crystal	space group	system	theory	remark	result	lab value
Ni₂Co₃Si₁₀	R-3m	-	DFT-LDA	-	DOS near E_F (about ±0.4 eV) 0.239 states/eV per atom	-
NaK₂Cl₃	I4/mmm	(110) face, 6.2 Å thin film	DFT (PBE)	-	specific surface energy 0.10 J/m^2	-
WTaS₃Se	P3m1	Nb at the Ta position, 1 of 4 replaced	DFT (PBE)	doubtful: it includes the strain energy of another functional's geometry	substitution energy -0.03 eV	-
SnSi4C3Ge2	P3m1	neutral Ge vacancy (4-fold site), 30-atom cell	GFN1-xTB (tight binding)	-	DOS near E_F (about ±0.4 eV) 0.171 states/eV per atom	-
In4TeSe2S	Pm	sheet, 2 layers	PBEsol+D3(BJ)	doubtful	electron affinity 4.61 eV	-
Bi₇Sb	C2/m	two dopants in close proximity	DFT (r2SCAN)	-	energy of the pair relative to the two isolated defects 0.015 eV	-
PbSnPt₂Ti₂	P-4m2	-	DFT (PBEsol)	-	volumetric mass density 11.28 g/cm^3; average distance from each atom to its closest neighbor 2.678 Å; mean Sn–neighbor distance (4 nearest neighbors) 2.658 Å; mean Pb–neighbor distance (4 nearest neighbors) 2.717 Å	-
Ga2Ge2O7	C2/c	(001) surface, 13.9 Å film	HSE06@PBE	-	ionization potential (IP) 8.74 eV	-
tetragonal strontium titanium oxide	I4/mcm	(100) face, 8.2 Å thin film	DFT-LDA	-	ionization potential (IP) 6.54 eV	SrTiO3 (cubic perovskite, Pm-3m): ionisation energy = 7.5 eV ((001) face, photoelectron spectroscopy)
Al₉Fe₂Ba	P6/mmm	-	DFT (PBE)	doubtful: it includes the strain energy of another functional's geometry	formation energy -0.31 eV atom⁻¹	-
wurtzite magnesium telluride	-	(11-20) face, 6.8 Å thin film	HSE06@PBE	-	calculated minimum direct band gap 3.489 eV	bulk MgTe (β, wurtzite, P63mc): band gap = 3.49 eV (direct)
Zn₂MgS₂Se	P3m1	(11-20) face, 5.9 Å thin film	HSE06@PBE	-	ionization potential (IP) 6.76 eV	-
platinum	-	-	DFT (r2SCAN)	-	DOS near E_F (about ±0.4 eV) 1.367 states/eV per atom	-
MoW₂Si₆	Fmmm	neutral Si-on-W antisite defect, 27-atom host supercell, chemical potentials taken from the elemental phases	DFT (r2SCAN)	-	E_form 5.15 eV	-
Ga₂AlLi₃O₆	C2/m	-	MACE-MPA-0 (machine-learned potential)	-	VRH shear modulus G 87.63 GPa; VRH Young's modulus 217.0 GPa; Γ-point frequency of the computational cell's topmost phonon branch 590.8 1/cm; E_mix (ref. LiAlO₂ and LiGaO₂, both R-3m) 2.359 meV/atom	-
ScHf2C3	P-3m1	-	DFT (PBEsol)	-	DOS near E_F (about ±0.4 eV) 0.316 states/eV per atom	-
In₆Au₄K	P-6m2	Cd at the In position (4-fold site), x_Cd = 16.7%	LAK	-	DOS near E_F (about ±0.4 eV) 0.317 states/eV per atom	-
In₄SbAsP₂	P-42m	-	DFT (PBE)	-	volumetric mass density 5.031 g/cm^3; average distance from each atom to its closest neighbor 2.652 Å; lattice constant a 6.181 Å; c 6.203 Å; mean Sb–neighbor distance (4 nearest neighbors) 2.794 Å; mean P–neighbor distance (4 nearest neighbors) 2.622 Å	-
AlGa₂InP₄	C2	-	PET-OMAD-S (machine-learned potential)	-	average volume per atom 21.5 Å^3/atom	-
ZrHfS₂Te₂	Pm	-	optB88-vdW	-	calculated band gap 0.00 eV	-
Au₂SrAs₂	P4/nmm	(100) face, 4.5 Å thin film	DFT (PBEsol)	-	work function φ 3.95 eV	-
EuSrO2	P4/mmm	(110) surface, 5.1 Å film	DFT (PBE)	doubtful	DOS near E_F (about ±0.2 eV) 0.861 states/eV per atom; spin polarisation near the Fermi level 84.28 %	-
cubic barium fluoride	Fm-3m	Cs at the Ba position, x_Cs = 12.5%	DFT (PBE)	-	lattice constant a 6.339 Å; ⟨d_NN⟩ (dopant site, 8-fold coordination) 2.941 Å; lattice volume change on a per-atom basis 3.383 %	-
C54 TiGe2	Fddd	-	vdW-DF-cx	-	DOS near E_F (about ±0.2 eV) 0.357 states/eV per atom	-
FeCo	P2₁/m	(010) face, 12.0 Å thin film	EAM (force field)	-	specific surface energy 1.78 J/m^2	-
HgBa2CuO4	P4/mmm	neutral Hg vacancy, 32-atom cell	DFT (PBEsol)	doubtful	DOS near E_F (about ±0.4 eV) 0.258 states/eV per atom	-
AlGa₅P₄As₂	P3m1	neutral Ga monovacancy (site 2 of 5), 36-atom supercell	PBEsol+D3(BJ)	doubtful	net μ_spin per cell 0.027 μB; largest atomic spin magnetic moment 0.005 μB	-
CdHgSTe	Pmm2	Au substituting for Cd, under +2% of biaxial strain in the (001) plane ({001} on the underlying tetragonal axes), 12.5% Au	DFT (PBEsol)	doubtful: the moment doesn't fit the electron count, so bands are partly filled on this k-mesh	net μ_spin per cell 0.675 μB; largest atomic spin magnetic moment 0.087 μB	-
Sb₂Se₂₅	C2	intermediate pair configuration	DFT (PBEsol)	-	lattice constant a 12.77 Å; b lattice parameter 12.43 Å; c 8.538 Å; minimum Sb–Sb separation 4.110 Å	-
Cd₂Br₃Cl	Fmm2	-	PBE+D3(BJ)	-	formation energy -1.04 eV atom⁻¹	-
rock-salt gallium(III) nitride	-	-	DFT (PBEsol)	-	average volume per atom 9.4 Å^3/atom	GaN (P63mc): volume = 11.52 Å³/atom (diffraction)
strontium	Fm-3m	(001) face, 12.0 Å thin film	r2SCAN+D3(BJ)	-	calculated band gap 0.00 eV	bulk Sr (fcc, Fm-3m): band gap = 0 eV (a metal, no gap)